Simulation summary

According to HSE06 hybrid DFT, fluorite cadmium fluoride (Fm-3m) (-0.75% uniaxial strain along [111]) has a calculated smallest direct gap of 5.709 eV. Experiment gives unstrained CdF2 (Fm-3m) a smallest direct gap of 8.7 eV. According to HSE06 hybrid DFT, stannite-type CZTS has a calculated smallest direct gap of 1.161 eV. According to DFT-LDA, rhombohedral La<sub>2</sub>ScInO<sub>6</sub> (R-3) has a calculated smallest direct gap of 4.494 eV. At the B3LYP level, trigonal SiGe (P3m1) (at 4.5 GPa) shows a calculated smallest direct gap of 1.924 eV. According to r2SCAN+D3(BJ), monoclinic Li<sub>2</sub>TeIBr<sub>5</sub> (Cm) (-1% uniaxial strain along [100]) has a calculated smallest direct gap of 2.255 eV. According to HSE06 hybrid DFT, orthorhombic ScIn<sub>2</sub>AlN<sub>4</sub> (Cmmm) (at 6 GPa) has a calculated smallest direct gap of 2.449 eV. At the SOGGA11-X level, rhombohedral MgZnSe<sub>2</sub> (R3m) (+3% biaxial strain in the (0001) plane, other dimensions held) shows a calculated smallest direct gap of 4.149 eV. At the revM06 level, monoclinic Ba<sub>2</sub>BiNbO<sub>6</sub> (C2/m) (-0.8% uniaxial strain along [001]) shows a calculated smallest direct gap of 5.014 eV. In experiments on Ba2BiNbO6 (double perovskite, R-3), the smallest direct gap is 3.24 eV (film, UV-vis transmission and reflection). At the r2SCAN meta-GGA level, cubic CaHfF<sub>6</sub> (Fm-3m) shows a calculated smallest direct gap of 8.251 eV. At the AM05 level, BaV2PdO8 (P-3) shows a calculated smallest direct gap of 1.852 eV. At the HSE06 hybrid DFT level, orthorhombic MgCd<sub>2</sub>Zn<sub>3</sub>Te<sub>6</sub> (Pmm2) shows a calculated smallest direct gap of 2.020 eV. According to HSE06 hybrid DFT, CrVO4-type indium vanadate (-0.8% uniaxial strain along [100]) has a calculated smallest direct gap of 4.731 eV. At the GGA-PBEsol level, calcium titanate-type magnesium aluminate (+1% uniaxial strain along [001], other dimensions held) shows a calculated smallest direct gap of 4.942 eV. At the DFT-LDA level, trigonal Mg<sub>2</sub>Zn<sub>2</sub>S<sub>3</sub>Te (P3m1) (remark: doubtful: the gap is so narrow that the bands may be crossed or inverted) shows a calculated smallest direct gap of 0.044 eV. At the DSH level, monoclinic SrGeNb<sub>2</sub>O<sub>8</sub> (C2/m) shows a calculated smallest direct gap of 7.669 eV. At the SCAN level, tetragonal MgZn<sub>2</sub>S<sub>3</sub> (I-4m2) (at 3 GPa) shows a calculated smallest direct gap of 3.185 eV.